DFT results

Calculations on SnCo3O4 [P3m1] with DFT-PBEsol yield a computed band-gap energy of 0.00 eV.

Calculations on ordered AlSe₀.₅S₀.₅ [P-6m2, No. 187] (P = 2 GPa) with r2SCAN+D3(BJ) yield an average volume per atom of 22.0 Å³ per atom.

With EAM (force field), we obtain for CuFeCoAu [Pmm2, No. 25] (+1.6% (001) biaxial strain) a strain energy of 1.832 meV per atom and a mean in-plane stress (negative in compression) of 1.482 GPa.

Calculations on Sc3InGa2N6 [Cm] (+1.5% biaxial strain in the (001) plane) with DFT-PBEsol (remark: doubtful) yield a mh* (harmonic average over directions) of 0.955 m₀.

With PET-OMat-S (machine-learned potential), we obtain for ordered W₀.₅Mo₀.₅O₃ [P4mm, No. 99] (+1.2% (001) biaxial strain) an average volume per atom of 14.5 Å³ per atom.

With AM05, we obtain for ordered Hf₀.₂₅Ti₀.₇₅N [Cmmm, No. 65] (+1% (001) biaxial strain) a computed band-gap energy of 0.00 eV.

With LDA (VWN), we obtain for NbPtS₂Se₂ [P2/m, No. 10] a density of states N(E) averaged over approximately EF ± 0.2 eV of 0.649 states/eV per atom.

Calculations on SrCa₆Si [P4/mmm, No. 123] with SevenNet-0 (machine-learned potential) yield a bulk elastic modulus of 17 GPa.

With DFT (LDA), we obtain for TaNbSe₅ [P2/m, No. 10] an average volume per atom of 27.4 Å³ per atom.

Calculations on Hf2ZrNbS8 [P-3m1] with PBE+D3(BJ) yield a ΔEf of -1.54 eV/atom.

With DFT-PBEsol, we obtain for Ba₂TiSnO₆ [Amm2, No. 38] (+2.4% axial strain along [001] at fixed cross-section) a mean nearest-neighbour (NN) spacing of 2.130 Å, a d_min(O–first shell) of 1.838 Å and a maximum first-shell bond length around oxygen of 2.088 Å.

In the lab, MgSnO3 (phase not stated) shows an optical gap of 3.38 eV (film, direct allowed, spray-deposited from 1:1 Mg:Sn solution, annealed at 500 C, Tauc plot). Calculations on magnesium metastannate [R32, No. 155] with HSE06@PBE yield a computed band-gap energy of 3.95 eV.

Calculations on ordered Ga₀.₂Al₀.₈As [Cm, No. 8] (-3% strain applied along the [001] axis) with GFN1-xTB (tight binding) yield a strain energy of 6.002 meV per atom and a tension-positive uniaxial stress of -2.857 GPa.

In the lab, unstrained ZnSe (zincblende, F-43m) shows a band gap of 2.82 eV (direct). Calculations on ZnSe [F-43m] (on the lattice of ZnS) with HSE06@PBE yield a computed min. direct gap of 2.894 eV.

With PET-OMat-S (machine-learned potential), we obtain for TaSiC2 [P-4m2] a GH of 56.98 GPa, a Young's modulus E in the Hill approximation of 155.3 GPa, an elastic stiffness constant C11 of 311.2 GPa, an elastic stiffness constant C12 of 84.13 GPa, an elastic stiffness constant C13 of 152.0 GPa and an elastic stiffness constant C33 of 310.1 GPa.

Calculations on ordered Sc₀.₇₅In₀.₂₅N [Pmmm, No. 47] with DFT-PBE yield a lattice constant a of 3.237 Å, a b-axis lattice constant of 4.576 Å, a cell length c of 6.441 Å, a mass per unit volume of 5.322 g/cc and a mean nearest-neighbour (NN) spacing of 2.261 Å.

With DFT-r2SCAN, we obtain for TaNb₃C₃ [R3m, No. 160] a ΔEf of -0.67 eV/atom.

With DFT (LDA), we obtain for B2 HfCo (remark: not the ground state) a density of states N(E) averaged over approximately EF ± 0.2 eV of 1.009 states/eV per atom, a mean Fermi speed of 4.382 10⁵ m/s, a GH of 50.87 GPa, a Young's modulus E in the Hill approximation of 140.4 GPa, an elastic stiffness constant C11 of 257.4 GPa and an elastic stiffness constant C12 of 163.0 GPa.

Calculations on SnSiGe2 [R3m] with DFT-PBE yield a lattice constant a of 4.172 Å, a cell length c of 20.53 Å, a mass per unit volume of 4.701 g/cc and a mean nearest-neighbour (NN) spacing of 2.489 Å.

Calculations on YCd₂Ge₂ [P-3m1, No. 164] with DFT-PBE yield a density of states N(E) averaged over approximately EF ± 0.2 eV of 0.360 states/eV per atom, a ħω_p (directional average) of 4.862 eV, an ab-plane unscreened plasma frequency of 4.647 eV, an unscreened plasma frequency along c of 5.265 eV, a ρ × λ (directional average) of 16.93 10⁻¹⁶ Ω m² and a basal-plane ρλ of 17.83 10⁻¹⁶ Ω m².

With DFT-PBE, we obtain for Zn₄ZrP₂As₂ [P4/mmm, No. 123] a density of states N(E) averaged over approximately EF ± 0.2 eV of 0.170 states/eV per atom.

In experiments on LiTaO3 (R3c), the volume is 10.57 Å³/atom (293 K, diffraction). With DFT (LDA), we obtain for ferroelectric LiTaO3 [R3c] an average volume per atom of 10.2 Å³ per atom.

With PBE+D3(BJ), we obtain for ScAl₂B₃N₆ [Amm2, No. 38] an average volume per atom of 9.3 Å³ per atom.

Calculations on In₃GaN₃As [P3m1, No. 156] (shear strain of +4.5% between the [0001] and [11-20] directions) with DFT-r2SCAN yield a lowest Γ-point phonon frequency excluding acoustic modes (imaginary reported as negative) of 36.81 cm^-1.